Simulation summary

At the r²SCAN level, monoclinic RuSi (P2_1/c) (keeping the CoSi lattice) shows an electron-phonon coupling constant λ of 0.290 and a conduction-electron mean free path at 300 K of 9.550 nm.

According to GGA-PBEsol, cubic TiNb6In (Pm-3) (remark: doubtful) has an electron-phonon coupling constant λ of 0.888 and a conduction-electron mean free path at 300 K of 1.434 nm.

According to r²SCAN, Lu2AlSi2 (Immm) has an electron-phonon coupling constant λ of 0.378 and a conduction-electron mean free path at 300 K of 8.146 nm.

According to GGA-PBEsol, cubic Li (Im-3m) has an electron-phonon coupling constant λ of 0.466 and a conduction-electron mean free path at 300 K of 11.26 nm. When Li (phase not stated) is measured, the electron–phonon coupling constant is 0.41 (empirical, from tunnelling, Tc and specific heat).

At the r²SCAN level, cubic MgIr2In (Fm-3m) shows an electron-phonon coupling constant λ of 0.114 and a conduction-electron mean free path at 300 K of 36.70 nm.

According to GGA-PBEsol, Pd2B (C2/m) has an electron-phonon coupling constant λ of 0.397 and a conduction-electron mean free path at 300 K of 7.615 nm.

According to GGA-PBEsol, rock-salt ZrN (Fm-3m) (+1.6% biaxial strain in the (110) plane, other dimensions held) has an electron-phonon coupling constant λ of 0.743 and a conduction-electron mean free path at 300 K of 5.334 nm. As measured, unstrained ZrN (Fm-3m) has an electron–phonon coupling constant of 0.627 (by McMillan's formula from the critical temperature).

At the r²SCAN level, orthorhombic ZrTi2O (Cmmm) shows an electron-phonon coupling constant λ of 0.336 and a conduction-electron mean free path at 300 K of 5.857 nm.

At the r²SCAN level, cubic TiPtCu4 (F-43m) shows an electron-phonon coupling constant λ of 0.115 and a conduction-electron mean free path at 300 K of 15.50 nm.

According to GGA-PBEsol, cubic W3Zn (Pm-3n) has an electron-phonon coupling constant λ of 0.468 and a conduction-electron mean free path at 300 K of 4.309 nm.

According to r²SCAN, orthorhombic TiW2C2 (Immm) (keeping the TiV2C2 lattice) has an electron-phonon coupling constant λ of 0.829 and a conduction-electron mean free path at 300 K of 3.382 nm.

According to r²SCAN, monoclinic WZrSi2 (P2_1/m) (keeping the WTiSi2 lattice) has an electron-phonon coupling constant λ of 0.397 and a conduction-electron mean free path at 300 K of 6.620 nm.

At the r²SCAN level, cubic NbVW2 (Fm-3m) shows an electron-phonon coupling constant λ of 0.433 and a conduction-electron mean free path at 300 K of 10.22 nm.

At the GGA-PBEsol level, cubic Mo6AlSi (Pm-3) shows an electron-phonon coupling constant λ of 0.402 and a conduction-electron mean free path at 300 K of 6.648 nm.

According to r²SCAN, orthorhombic ZrWN (Imma) (keeping the TiWN lattice) has an electron-phonon coupling constant λ of 0.374 and a conduction-electron mean free path at 300 K of 7.834 nm.

According to GGA-PBEsol, monoclinic AuGe2 (C2/c) has an electron-phonon coupling constant λ of 0.842 and a conduction-electron mean free path at 300 K of 5.832 nm.